First-principles data

At the GGA-PBEsol level, a neutral Mn-on-Rh antisite in MnRh2TeO8 (space group P2/m) (24-atom cell) shows an electronic DOS in a window of about ±0.4 eV centered on the Fermi energy of 0.373 states/eV per atom, a spin polarisation of the electronic states near the Fermi level of 21.92 %, a total magnetic moment per cell of 7.306 Bohr magnetons and a largest single-site spin moment (m_max) of 2.442 Bohr magnetons.

At the GGA-PBEsol level, IrPt2Al3 (space group No. 139) shows an electronic DOS in a window of about ±0.4 eV centered on the Fermi energy of 0.231 states/eV per atom.

According to AM05, Cs2Cu2CrTe4 (space group No. 12) (remark: doubtful: it includes the strain energy of another functional's geometry) has a formation energy per atom of -0.41 eV atom⁻¹.

At the B3LYP level, Al3B2P4As (space group No. 8) shows a computed max. energy gap near EF of 2.048 eV and a computed highest occupied to lowest unoccupied eigenvalue gap of 2.048 eV.

At the r2SCAN-L level, W3Mo3RuIr (space group R3) shows an electronic DOS in a window of about ±0.4 eV centered on the Fermi energy of 1.024 states/eV per atom.

According to LAK, Au incorporated on the Fe sublattice (site 2 of 2) in orthorhombic FeSi2 (substitution level 1/8) has a total magnetic moment per cell of 3 Bohr magnetons and a largest single-site spin moment (m_max) of 1.046 Bohr magnetons.

At the r2SCAN-L level, In incorporated on the Hg sublattice (site 1 of 3) in MgHg3Zn2Te6 (space group No. 156) (substitution level 1/9) shows a computed max. energy gap near EF of 0.239 eV and a computed highest occupied to lowest unoccupied eigenvalue gap of 0.000 eV.

At the r²SCAN level, RbGeH3 (space group No. 11) shows a computed band gap of 2.71 eV.

According to r²SCAN, F substituting for N (site 4 of 4) in HfZr7N8 (space group C2/m) (1 in 24) has an electronic DOS in a window of about ±0.4 eV centered on the Fermi energy of 0.329 states/eV per atom.

At the GGA-PBEsol level, a (0 1 0) slab of MnAlB (space group No. 12) (8.7 Å thick layer) shows a computed band gap of 0.00 eV.

At the PET-OMat-S (machine-learned potential) level, Ag5Sn (space group No. 65) shows an average volume per atom of 18.8 A^3/atom.

At the PET-OMAD-S+D3(BJ) (machine-learned potential) level, Te substituting for S in Cu2CdSiSSe3 (space group Cm) (1 in 4) shows a substitutional energy of 1.30 eV.

According to OFR2, In incorporated on the Zn sublattice (site 2 of 2) in Sr4Pd5Zn3 (space group No. 187) (substitution level 1/9) (remark: doubtful: it includes the strain energy of another functional's geometry) has a substitutional energy of -0.08 eV.

According to HSE, Sr2SnO4 (space group No. 70) has a computed band gap of 4.10 eV. Experiment gives Sr2SnO4 (Cmce) an optical gap of 4.6 eV (roughly, at an unstated temperature, by optical absorption).

At the vdW-DF level, ScMnPb (space group No. 189) shows a magnetization M of 0.84 Bohr magnetons per atom.

According to r2SCAN+rVV10, Mn incorporated on the Fe sublattice in KFeO2 (space group No. 122) (substitution level 1/8) has a total magnetic moment per cell of 1 Bohr magnetons and a largest single-site spin moment (m_max) of 3.662 Bohr magnetons.

According to optB88-vdW, Nb2Ni3Al (space group No. 194) has a computed band gap of 0.00 eV.

According to r2SCAN+D3(BJ), the (110) surface of Li2SiO3 (space group Cmc21) (9.3 Å film) has a computed band gap of 4.94 eV.

According to MACE-MPA-0 (machine-learned potential), Sr2SiO4 (space group No. 70) has a formation energy per atom of -3.15 eV atom⁻¹. Experimentally, Sr2SiO4 (phase not stated) has a formation enthalpy of -2304.5 kJ/mol (298 K).

At the r²SCAN level, a (1 0 0) slab of Ag4Zn5 (space group No. 139) (8.2 Å thick layer) shows an electronic DOS in a window of about ±0.2 eV centered on the Fermi energy of 0.316 states/eV per atom.

According to r2SCAN+SOC, neutral interstitial F in HfSn3S6Se2 (space group No. 12) (24-atom supercell, referenced to the pure elements) (remark: doubtful: it includes the strain energy of another functional's geometry) has an energy of formation of -2.03 eV.

According to r²SCAN, Sr2AuIn7 (space group No. 99) has a unit-cell parameter a of 4.694 Å and a length of lattice vector c of 12.51 Å.

According to HSE, chalcopyrite ZnSnP2 (space group No. 122) has a computed max. energy gap near EF of 1.719 eV and a computed highest occupied to lowest unoccupied eigenvalue gap of 1.719 eV. In experiments on it, the band gap is 1.45 eV (chalcopyrite).

According to AM05, Pd incorporated on the Ag sublattice in AuAgF6 (space group No. 149) (substitution level 1/6) (remark: doubtful) has a total magnetic moment per cell of 0.016 Bohr magnetons and a largest single-site spin moment (m_max) of 0.003 Bohr magnetons.